Computed values

Compound, Symmetry, System, observed, Method, Remark, Result
LuPt₇, Fm3̄m, -, -, r2SCAN, -, "density 19.97 g/cm^3; mean nearest-neighbour distance 2.829 angstrom; lattice parameter a 8.002 angstrom; ⟨dNN⟩ (Lu site, 12-fold coordination) 2.829 angstrom"
zinc blende indium antimonide, F4̄3m, -, -, RPA@r2SCAN, -, E − E(C2/m) -277.2 meV/atom
PdCu4Ni2, P-1, -, -, r2SCAN, -, mean atomic volume 11.7 Å³ per atom
Co₂FeTa₂, Immm, in the unit cell of Zr₂FeCo₂, -, PBEsol, -, magnetization M 0.54 μ_B/atom
Pt₂Se₃Te₃Zr, P3m1, -, -, HSE06+D3(BJ), -, E_form -0.66 eV/atom
C4H12F4O2S2Ge2, P-1, at 4.5 GPa, -, r2SCAN+rVV10, -, mean atomic volume 8.9 Å³ per atom
Ge₃Se₄, C2/m, under biaxial strain of -1.6% in the (010) plane, -, r2SCAN, -, mean atomic volume 22.5 Å³ per atom
Ta2MoSe4Te2, P3m1, -, -, rVV10, -, E_form -0.53 eV/atom
zinc nitride (Zn₃N₂), Fmmm, under uniaxial strain of -1.2% in the [001] direction, "Zn3N2 (cubic anti-bixbyite, Ia-3): optical gap = 1.35 eV (film, optical transmittance and reflectance)", MGGAC, -, theoretical VBM–CBM gap 0.00 eV
α-oxygen, C2/m, at 4.5 gigapascals, -, HSE06+D3, -, theoretical VBM–CBM gap 3.36 eV
MgRhSc₂, P4/mmm, -, -, RPA@PBEsol, doubtful: it includes the strain energy of another functional's geometry, E_form -0.53 eV/atom
CuGdOSe, P4/nmm, -, -, r2SCAN, -, bulk modulus K 89 GPa